DFT results

PBEsol run on alpha-Ga4GeO8 [C2/m, #12] finished: lattice constant a = 12.24 angstrom, unit cell dimension b = 3.016 angstrom, unit cell dimension c = 9.413 angstrom, density = 5.594 g/cc, average nearest-neighbor distance ⟨d_NN⟩ = 1.856 angstrom, conventional unit-cell parameter β = 125.0 degrees; vs expt.: a = 12.169, b = 3.005, c = 9.414 Å (diffraction, on the paper's own axes)
PET-OMat-S (machine-learned potential) run on orthorhombic La2Ni5Cu5 [Amm2, #38] finished: bulk modulus B_0 = 116 GPa
LDA run on tetragonal Zn4CBr4 [I4/mmm, #139] finished: cell volume per atom = 17 Å³ per atom
WC run on beta-nickel monoaluminide, +1.6% biaxial strain parallel to (110) finished: density of electronic states g(E) within roughly 0.2 eV on either side of the Fermi level = 0.420 states/eV per atom, mean magnitude of the group velocity on the Fermi surface = 7.259 10⁵ m/s
PBEsol run on AlN [F-43m], at 3 GPa finished: m_e* = 0.36 m_e
PET-MAD-S 1.6+D3(BJ) (machine-learned potential) run on wurtzite aluminum antimonide, -2.25% biaxial strain in (10-10), no Poisson relaxation (remark: without LO-TO splitting) finished: highest Γ-point phonon frequency = 347 cm⁻¹; vs expt.: unstrained AlSb (F-43m): highest zone-centre phonon 319 cm⁻¹ (infrared reststrahlen reflectivity)
PET-OMat-S (machine-learned potential) run on monoclinic ordered Pt2Ge0.25Si0.75 [Pm, #6] (remark: without LO-TO splitting) finished: highest Γ-point phonon frequency = 412 cm⁻¹
PET-OMAD-S+D3(BJ) (machine-learned potential) run on hexagonal MoSSe [P-6m2, #187], +3% biaxial strain parallel to (0001) finished: elastic strain energy = 24.23 meV per atom, mean in-plane stress (negative in compression) = 7.120 GPa
mBJ run on monoclinic InGa3As3Sb [Cm, #8] finished: computed VBM–CBM gap = 0.4 eV
r2SCAN run on cadmium iodide, 2D sheet finished: m_e* = 0.48 m_e
PBE+D3(BJ) run on tetragonal SnZnO2 [P4mm, #99] finished: cell volume per atom = 17 Å³ per atom
PET-OMat-S (machine-learned potential) run on monoclinic Pb6S5Se [C2/m, #12] finished: lowest zone-centre optic mode frequency (negative when imaginary) = 20.98 cm⁻¹
SevenNet-0 (machine-learned potential) run on rhombohedral NaH6SO6F [R3, #146] finished: arithmetic mean of the Voigt and Reuss shear moduli = 15.25 GPa, VRH Young's modulus = 41.16 GPa, elastic stiffness constant C11 = 67.91 GPa, elastic stiffness constant C12 = 29.61 GPa, elastic stiffness constant C13 = 36.79 GPa, elastic stiffness constant C33 = 68.54 GPa
GFN1-xTB (tight binding) run on SnSi3 [P-4m2], +3% biaxial strain in the (001) plane finished: elastic strain energy = 12.22 meV per atom, mean in-plane stress (negative in compression) = 2.678 GPa
MACE-MPA-0 (machine-learned potential) run on trigonal Ti4CN3 [P-3m1, #164] (remark: without LO-TO splitting) finished: highest Γ-point phonon frequency = 630 cm⁻¹
SevenNet-l3i5 (machine-learned potential) run on monoclinic ordered Mg0.25Zn0.75O [C2/m, #12] (remark: without LO-TO splitting) finished: highest Γ-point phonon frequency = 482 cm⁻¹
RPBE+U run on tetragonal HgBa2CdO4 [P4/mmm, #123], fixed HgBa2CuO4 cell finished: density of electronic states g(E) within roughly 0.2 eV on either side of the Fermi level = 0.264 states/eV per atom
PBEsol run on cubic NaLiMn4S8 [F-43m, #216], +1% biaxial strain in (110), no Poisson relaxation (remark: doubtful) finished: density of electronic states g(E) within roughly 0.4 eV on either side of the Fermi level = 0.506 states/eV per atom, near-E_F spin polarization = -81.56 %
LDA run on VSe2, sheet finished: workfunction = 5.2 eV
PBEsol run on orthorhombic PtNi3Ge4 [Pmc21, #26] finished: density of electronic states g(E) within roughly 0.4 eV on either side of the Fermi level = 0.293 states/eV per atom
PBEsol run on Ni5Ga3 [Cmmm], -1% uniaxial strain along [001] finished: density of electronic states g(E) within roughly 0.2 eV on either side of the Fermi level = 0.453 states/eV per atom, elastic strain energy = 0.489 meV per atom, longitudinal stress in uniaxial tension (+) or compression (−) = -1.471 GPa
PBEsol run on tetragonal zirconium dioxide [P42/nmc, #137], uniaxial [110] strain of +1.5% finished: lattice constant a = 3.605 angstrom, unit cell dimension c = 5.168 angstrom, density = 6.093 g/cc, average nearest-neighbor distance ⟨d_NN⟩ = 2.079 angstrom, minimum first-shell coordination distance d_min of Zr = 2.079 angstrom, longest center-to-vertex distance in the Zr coordination polyhedron = 2.079 angstrom; vs expt.: unstrained ZrO2 (tetragonal, P42/nmc): a = 5.11 Å (face-centred fluorite-type cell), density 6.1 g/cm³ (high-temperature form)
LAK run on trigonal ordered Si0.5Ge0.5 [P-3m1, #164], +1.5% biaxial strain parallel to (0001) finished: cell volume per atom = 23 Å³ per atom
LDA run on orthorhombic In2GaP3 [Imm2, #44], fixed In2GaAs3 cell finished: bulk modulus B_0 = 44 GPa